Calculated properties

According to r²SCAN, YSc3Cu4 (P4/mmm) has a unit-cell parameter a of 4.655 Å and a c-axis length of 6.603 Å.

According to LDA, Ta5Nb3C2N2 (P3m1) has a density of electronic states g(E) within roughly 0.4 eV on either side of the Fermi level of 0.381 states/eV per atom.

At the GGA-PBEsol level, a neutral H interstitial in InMnGaF6 (P312) (27-atom cell, from the pure elements) shows a defect formation enthalpy ΔH_f of 1.69 eV.

According to r2SCAN+rVV10, the point defect Al_Mn in orthorhombic MnMg2O3 (Immm) (1 of 6 replaced) (remark: doubtful: the moment doesn't fit the electron count, so bands are partly filled on this k-mesh) has a net spin magnetisation per cell of 4.17 μ_B and a maximum spin magnetic moment on a single atom of 4.283 μ_B.

According to GGA-PBEsol, the point defect V_Mn[0] in cubic PtFeMnTi (F-43m) (32-atom supercell) has a density of electronic states g(E) within roughly 0.4 eV on either side of the Fermi level of 0.737 states/eV per atom, a spin polarization ratio near the Fermi energy of 22.68 %, a net spin magnetisation per cell of 33.7 μ_B and a maximum spin magnetic moment on a single atom of 3.259 μ_B.

At the HSE12 level, cubic AlWTi2 (110) (Fm-3m) (slab thickness = 11.1 Å) shows a workfunction of 4.71 eV.

According to HSE06@PBE, tetragonal ZnCa2N2 (100) (I4/mmm) (slab thickness = 3.6 Å) has a computed minimum direct band gap of 1.253 eV. When bulk ZnCa2N2 (crystalline ZnCa2N2, I4/mmm) is measured, the smallest direct gap is 1.9 eV (powder).

According to SG4, the point defect V_Au[0] (site 2 of 5) in orthorhombic Au5Ta (Amm2) (36-atom supercell) has a density of electronic states g(E) within roughly 0.4 eV on either side of the Fermi level of 0.514 states/eV per atom.

At the LDA level, the point defect V_Sc[0] (15-fold site) in trigonal Sc10As3Se3 (P31m) (48-atom supercell) shows a density of electronic states g(E) within roughly 0.4 eV on either side of the Fermi level of 0.774 states/eV per atom.

At the PBEsol+DMFT level, Mg substituting for Ag in Y2CrAgC (P4/mmm) (1 in 6) shows a largest screened d-shell local moment in the paramagnetic phase of 2.549 μ_B and a max. d-shell μ_inst of 3.000 μ_B.

At the r²SCAN level, hexagonal CrKO2 (11-20) (P6_3/mmc) (slab thickness = 7.6 Å) (remark: not the ground state) shows a maximum spin magnetic moment on a single atom of 2.622 μ_B.

At the MACE-MPA-0 (machine-learned potential) level, cubic MnTa (110) (Pm-3m) (slab thickness = 10.7 Å) shows a surface energy σ of 2.51 J m⁻².